Simulation summary

| crystal | space group | case | functional | remark | result | measured |
|---|---|---|---|---|---|---|
| Cu2ZnGeTe4 | Ama2 | +1.5% uniaxial strain along [010], other dimensions held | DFT (PBEsol) | - | energy relative to the unstrained structure 1.543 meV atom⁻¹; uniaxial tensile stress (negative in compression) 1.284 GPa | - |
| Pr1 Rb1 Se2 | No. 166 | at p = 0.5 GPa | r2SCAN meta-GGA | - | computed band gap 0.00 eV | - |
| K1 Pr1 S2 | No. 166 | (0001) in-plane biaxial strain of -1.6% | DFT (PBEsol) | - | a-axis length 4.057 Å; lattice parameter c 22.03 Å; theoretical density 3.873 g/cc; average nearest-neighbor distance ⟨dNN⟩ 2.891 Å; d_min(S–first shell) 2.796 Å; maximum first-shell S–neighbour separation r_max 2.796 Å | unstrained K1 Pr1 S2 (R-3m): a = 4.192, c = 21.892 Å |
| In2 Pd3 Sn3 | No. 166 | - | PBEsol+DMFT | - | maximum dynamically screened moment of a d shell in the paramagnetic state 0.015 Bohr magnetons; largest instantaneous d-electron local moment 0.658 Bohr magnetons; quasiparticle mass enhancement 1.008 | - |
| Rb2K2AgAuP2 | Pm | +0.75% biaxial strain in the (010) plane | M06 | - | computed band gap 2.40 eV | - |
| CuNi2IO6 | R3 | - | DFT (PBEsol) | doubtful: the cells may be in different spin or electronic states, so their differences needn't come from the stated change | volume per atom 10.4 A^3/atom | - |
| C1 O2 | No. 136 | initial symmetry P42/mnm | rev-vdW-DF2 | - | ΔEf -1.38 eV atom⁻¹ | - |
| Ta2MnPt9 | P4/mmm | on the lattice of Zr2MnPt9 | DFT (PBEsol) | - | transverse elastic wave velocity in the polycrystal 2.387 km/s; Debye temperature ΘD from the average sound velocity 318.3 K | - |